Q: What does PET-OMAD-S (machine-learned potential) give for Mg$_{14}$SiBi in Amm2, #38 (+1.5% biaxial strain in the (001) plane, other dimensions held)?
A: The energy relative to the unstrained cell is 2.714 meV/atom and the mean in-plane stress, positive in tension is 1.262 GPa.

Task: estimate the PBE+U result for Eu$_3$ScBi$_5$ in Cmcm, #63.
Answer: volume 31.7 Å³/atom

Task: estimate the PBE result for half-Heusler LiMgAs (+1.5% uniaxial strain along [001]).
Answer: density 2.927 g/cm³, mean distance to the nearest neighbour 2.695 Å, shortest distance from Li to its first shell of neighbours 2.695 Å, longest distance from Li to its first shell of neighbours 2.695 Å and mean transverse strain -0.292 %

Q: What does PBE give for RuSi in P2$_1$3, #198 (on the lattice of NiSi)?
A: The mean distance to the nearest neighbour is 2.328 Å and the mean distance from the Ru site to its 7 nearest neighbours is 2.424 Å.

Q: What does SCAN give for MgHgSe$_{10}$ in C2/m, #12 (remark: doubtful: it includes the strain energy of another functional's geometry)?
A: The formation energy is -0.07 eV/atom.

Task: estimate the GFN1-xTB (tight binding) result for Ga$_2$AlP$_3$ in P3m1, #156 (+1% uniaxial strain along [0001]).
Answer: volume 22.2 Å³/atom

Q: What does PBE give for L12 Fe3Pt in Pm-3m (+2% biaxial strain in the (001) plane)?
A: The volume is 13.0 Å³/atom.
In experiments on unstrained Fe3Pt (Pm-3m), the volume is 12.97 Å³/atom (diffraction).

Q: What does PBE+D3(BJ) give for Se$_3$As$_2$S$_{11}$ in P$\bar{1}$, #2 (+1.6% uniaxial strain along [001])?
A: The volume is 22.7 Å³/atom.

Q: What does PET-OMat-S (machine-learned potential) give for KVSe$_2$ in R3m, #160?
A: The elastic constant C44 is 24.62 GPa, the Poisson's ratio (Hill average) is 0.344, the longitudinal speed of sound in a polycrystal is 3.804 km/s, the transverse speed of sound in a polycrystal is 1.854 km/s and the elastic Debye temperature is 214.7 K.

Q: What does PBE+D3(BJ) give for TiAsCl in P3m1, #156 (+1% biaxial strain in the (0001) plane)?
A: The energy relative to the unstrained cell is 1.282 meV/atom and the mean in-plane stress, positive in tension is 1.196 GPa.

Task: estimate the PBEsol result for TaNb$_2$C$_3$ in P$\bar{6}$m2, #187.
Answer: volume 12.9 Å³/atom

Task: estimate the PBE result for TaNbC$_2$ in P$\bar{6}$m2, #187.
Answer: density of states within about 0.2 eV of the Fermi level 0.433 states/eV per atom and mean Fermi velocity 6.176 10⁵ m/s